First-principles data

formula & space group & case & theory & remark & volume [Å³/atom] & measured \\
\hline
rhombohedral V$_{4}$IrNi$_{3}$ & R$\bar{3}$m & - & GGA-PBEsol & - & 12.3 & - \\
Li2PbSn & F-43m & - & LDA & - & 22.8 & - \\
monoclinic AgC$_{5}$N$_{6}$H$_{3}$ & P2$_{1}$/c & uniaxial [001] strain of +2.4% & r²SCAN & - & 10.8 & unstrained AgC5N6H3 (P21/c): volume = 10.72 Å³/atom (273 K, diffraction) \\
tetragonal Co$_{3}$Ga & I4/mmm & - & PET-OMat-S (machine-learned potential) & - & 11.4 & - \\
CsKTeSe & P3m1 & - & MS1 & - & 46.5 & - \\
tetragonal LiCu$_{2}$SbSe$_{4}$ & I$\bar{4}$2m & - & SCAN+rVV10 & - & 23.1 & - \\
HfFeIr2 & P4/mmm & - & GGA-PBEsol & - & 14.5 & - \\
tetragonal W$_{2}$Pt$_{3}$ & I4/mmm & - & optB88-vdW & - & 15.7 & - \\
Cu3ZnAl2 & Imma & -2.4% biaxial strain in the (001) plane & MACE-MPA-0 (machine-learned potential) & - & 12.7 & - \\
LaOH & F-43m & - & MACE-MPA-0 (machine-learned potential) & - & 14.9 & - \\
tetragonal TaCo$_{4}$Ge$_{5}$ & P4/mmm & - & HSE & - & 13.1 & - \\
monoclinic CsBiF$_{4}$ & C2 & - & LDA & doubtful & 18.7 & - \\
orthorhombic BaCaMg$_{4}$As$_{4}$ & Cmme & - & GGA-PBEsol & - & 24.0 & - \\
monoclinic Au$_{2}$CdSiS$_{3}$Te & Cm & - & GGA-PBEsol & - & 22.8 & - \\
hexagonal TiPdSi & P6$_{3}$mc & - & GGA-PBEsol & - & 14.8 & - \\
monoclinic C$_{2}$N$_{2}$O$_{6}$S$_{2}$ & C2/c & at 6 gigapascals & r²SCAN+D3(BJ) & - & 10.5 & - \\